DFT results

PW91 gives LaPd$_2$Si (No. 166) a mean density of states in a window of roughly ±0.2 eV centred on E$_F$ of 0.562 states/eV per atom and a mean Fermi speed of 5.460 10⁵ m/s.

GW (G₀W₀@PBEsol) gives HfSnO$_4$ (No. 65) (-1.5% uniaxial strain along [010]) a calculated E$_{gap}$ of 3.78 eV.

GGA-PBEsol gives InAl7N8 (Cm) (on the lattice of GaAl7N8) a mean NN distance of 1.877 angstrom and an average distance from the In site to its 4 nearest neighbors of 2.076 angstrom.

PBE+D3(BJ) gives WAsI (P-6m2) (at 2 GPa) a mean atomic volume of 20.2 Å³/atom.

GGA-PBE predicts that BaSnS$_2$ (No. 166) has a calculated smallest direct gap of 1.396 eV. As measured, BaSnS2 (monoclinic, P21/c) has a band gap of 2.4 eV.

PBEsol+D3 gives GaB$_5$N$_3$P$_3$ (No. 38) a calculated smallest direct gap of 0.469 eV.

r²SCAN gives Ga$_3$NPAs (No. 156) a mean atomic volume of 18.0 Å³/atom.

PET-OMat-S (machine-learned potential) gives ordered In$_{0.5}$Al$_{0.5}$N (No. 156) (+2% biaxial strain in the (11-20) plane) an energy difference ΔE with respect to the unstrained lattice of 10.03 meV per atom and a mean in-plane normal stress in the tension-positive convention of 5.973 GPa.

GLLB-SC gives ordered Cd$_{0.5}$Zn$_{0.5}$MoO$_4$ (No. 3) (+1.6% biaxial strain in the (100) plane) (remark: doubtful) a hole effective mass (harmonic mean over directions) of 1.698 m_e.

GGA-PBEsol predicts that CoCuAl$_2$ (No. 160) has a mean density of states in a window of roughly ±0.2 eV centred on E$_F$ of 0.736 states/eV per atom, a mean Fermi speed of 3.422 10⁵ m/s, a spin polarisation in the vicinity of the Fermi level of -43.35 %, a maximum spin magnetic moment on a single atom of 0.933 μ_B, an unscreened plasma energy averaged over polarisation directions of 5.601 eV and an in-plane Drude plasma frequency of 5.602 eV.

SevenNet-l3i5 (machine-learned potential) gives Pb$_2$SbTaS$_6$ (No. 12) (remark: without LO-TO splitting) an ω$_{max}$(Γ) of 378 cm-1.

AM05 gives CsCl-type TiAl a mean density of states in a window of roughly ±0.2 eV centred on E$_F$ of 1.166 states/eV per atom, a mean Fermi speed of 2.740 10⁵ m/s and an energy relative to the CuPt-type phase of -89.40 meV per atom.

GGA-PBEsol gives ordered Ta$_{0.5}$Nb$_{0.5}$As$_{0.5}$P$_{0.5}$ (No. 44) (-2.4% biaxial strain in the (010) plane) a mean atomic volume of 15.9 Å³/atom.

GGA-PBEsol gives MnRhSi (No. 62) a magnetic moment per atom of 1.11 μB/atom.

GGA-PBEsol gives FeB-type HfSi (+1.2% biaxial strain in the (100) plane) a mean density of states in a window of roughly ±0.2 eV centred on E$_F$ of 0.219 states/eV per atom, an energy difference ΔE with respect to the unstrained lattice of 4.171 meV per atom and a mean in-plane normal stress in the tension-positive convention of 3.400 GPa.

MACE-MPA-0 (machine-learned potential) gives MnFePtCo$_5$ (No. 47) (-2% uniaxial strain along [010]) an energy difference ΔE with respect to the unstrained lattice of 4.212 meV per atom and a uniaxial tensile stress (negative in compression) of -5.766 GPa.

GLLB-SC gives wurtzite BP a hole effective mass (harmonic mean over directions) of 0.366 m_e.

HSE gives SnCdHgSe3 (P3m1) a calculated smallest direct gap of 1.249 eV.

GGA-PBE gives WGeSiO$_6$ (No. 3) a theoretical density of 4.266 g cm⁻³, a mean NN distance of 1.705 angstrom, a lattice constant a of 4.688 angstrom, a unit-cell edge length b of 6.453 angstrom, a c of 5.339 angstrom and an interaxial angle β in the conventional cell of 113.5 degrees.

GGA-PBEsol predicts that CeHgSn (No. 186) has a magnetic moment per atom of 0.34 μB/atom.

MACE-MPA-0 (machine-learned potential) predicts that ordered ZrGe$_{0.5}$Si$_{0.5}$O$_4$ (No. 156) has a heat of formation of -2.68 eV per atom.

GGA-PBEsol gives AgS$_4$Cl (No. 88) (on the lattice of AgS4Br) a mean density of states in a window of roughly ±0.4 eV centred on E$_F$ of 0.720 states/eV per atom.

GGA-PBEsol gives Hf$_3$GeO$_8$ (No. 115) (on the lattice of Hf3SnO8) a mean NN distance of 2.017 angstrom and an average distance from the Ge site to its 4 nearest neighbors of 1.987 angstrom.

PET-MAD-S 1.6 (machine-learned potential) gives HfPtSi$_2$ (No. 47) (remark: doubtful) a minimum optical phonon frequency ω$_{min}$ at the Γ point (imaginary modes negative) of 49.17 cm-1.

GGA-PBEsol gives K$_4$CdP$_2$ (No. 166) (+1.6% uniaxial strain along [11-20], other dimensions held) (remark: doubtful) an ε$_s$ of 8.7.

revPBE predicts that TaRuIrCo (No. 47) has a mean density of states in a window of roughly ±0.2 eV centred on E$_F$ of 0.848 states/eV per atom and a mean Fermi speed of 3.850 10⁵ m/s.

GGA-PBEsol gives Hf$_2$SnO$_6$ (No. 164) a mean atomic volume of 10.7 Å³/atom.

r²SCAN gives Zr$_5$Te$_4$ (No. 87) a mean atomic volume of 25.4 Å³/atom. Experiment gives it a volume of 24.74 Å³/atom (293 K, diffraction).

GGA-PBEsol predicts that theta-TaN (P-6m2) has a mean atomic volume of 10.7 Å³/atom. When it is measured, the volume is 10.78 Å³/atom (diffraction).

GGA-PBE predicts that AgCuAl$_2$ (No. 160) (+1% biaxial strain in the (11-20) plane) has a mean atomic volume of 15.8 Å³/atom.

GGA-PBE gives Co$_2$Al$_5$ (No. 194) (+2.4% biaxial strain in the (0001) plane) a calculated E$_{gap}$ of 0.00 eV.

GGA-PBEsol predicts that BaSrTi2O6 (P4/mmm) (-1.6% uniaxial strain along [110]) (remark: doubtful) has a hole effective mass (harmonic mean over directions) of 1.266 m_e.